Within SevenNet-0+D3(BJ) (machine-learned potential), CaCO$_3$ (space group Pnma) is found to have an average volume per atom of 12.6 Å^3/atom. Measurements on it find a volume of 11.35 Å³/atom (diffraction).
Ta$_3$SeI$_7$ (space group P6$_3$mc) (pressurized to 2 GPa) was studied in PBE+D3(BJ), where its average volume per atom equals 28.4 Å^3/atom.
CrMn$_3$O$_8$ (space group C2/m) (uniaxially strained by -0.8% along [001]) was studied in MACE-MPA-0 (machine-learned potential), where its average volume per atom equals 9.8 Å^3/atom.
Within PET-OMat-S+D3(BJ) (machine-learned potential), ordered InSe$_{0.25}$S$_{0.75}$ (space group Pm) is found to have an average volume per atom of 23.8 Å^3/atom.
WSeS (space group P-6m2) (uniaxially strained by -1.5% along [11-20]) was studied in PBE+D3(BJ), where its average volume per atom equals 18.4 Å^3/atom.
Within PBEsol, ZrZn$_3$ (space group P6$_3$/mmc) is found to have an average volume per atom of 15.7 Å^3/atom.
Within rigid-ion Morse (force field), cubic ZrO2 (space group Fm-3m) (at 6 GPa) is found to have an average volume per atom of 10.8 Å^3/atom. As measured, ZrO2 (Fm-3m) at ambient pressure has a volume of 11.34 Å³/atom (diffraction).
Within PET-MAD-S 1.6 (machine-learned potential), TiW$_3$ (space group P2/m) (uniaxially strained by -0.75% along [001]) is found to have an average volume per atom of 15.9 Å^3/atom.
Within PET-OMAD-S (machine-learned potential), InGaO$_3$ (space group Cm) (uniaxially strained by -3% along [010]) is found to have an average volume per atom of 11.8 Å^3/atom. In the lab, unstrained InGaO3 (P63/mmc) shows a volume of 11.42 Å³/atom (diffraction).
Within r2SCAN, rock-salt HfC is found to have an average volume per atom of 12.4 Å^3/atom.
ordered Ge$_{0.875}$Si$_{0.125}$C (space group P3m1) was studied in GFN1-xTB (tight binding), where its average volume per atom equals 13.2 Å^3/atom.
CaPbTi$_2$O$_6$ (space group P4/mmm) (pressurized to 4 GPa) was studied in MACE-MPA-0 (machine-learned potential), where its average volume per atom equals 11.9 Å^3/atom.
ordered Ta$_{2.5}$Nb$_{2.5}$Si$_3$ (space group I-4) was studied in MACE-MPA-0 (machine-learned potential), where its average volume per atom equals 16.0 Å^3/atom.
MgSnO2 (space group P4mm) was studied in MACE-MPA-0+D3(BJ) (machine-learned potential), where its average volume per atom equals 17.1 Å^3/atom.
Within EAM (force field), Ni3Fe (space group R-3m) (+2% uniaxial strain along [11-20]) is found to have an average volume per atom of 10.8 Å^3/atom. In the lab, unstrained Ni3Fe (Pm-3m) shows a volume of 11.14 Å³/atom (diffraction).
Within LDA, α-Ga$_4$GeO$_8$ (space group C2/m) is found to have an average volume per atom of 10.7 Å^3/atom. Experiment gives it a volume of 10.84 Å³/atom (diffraction).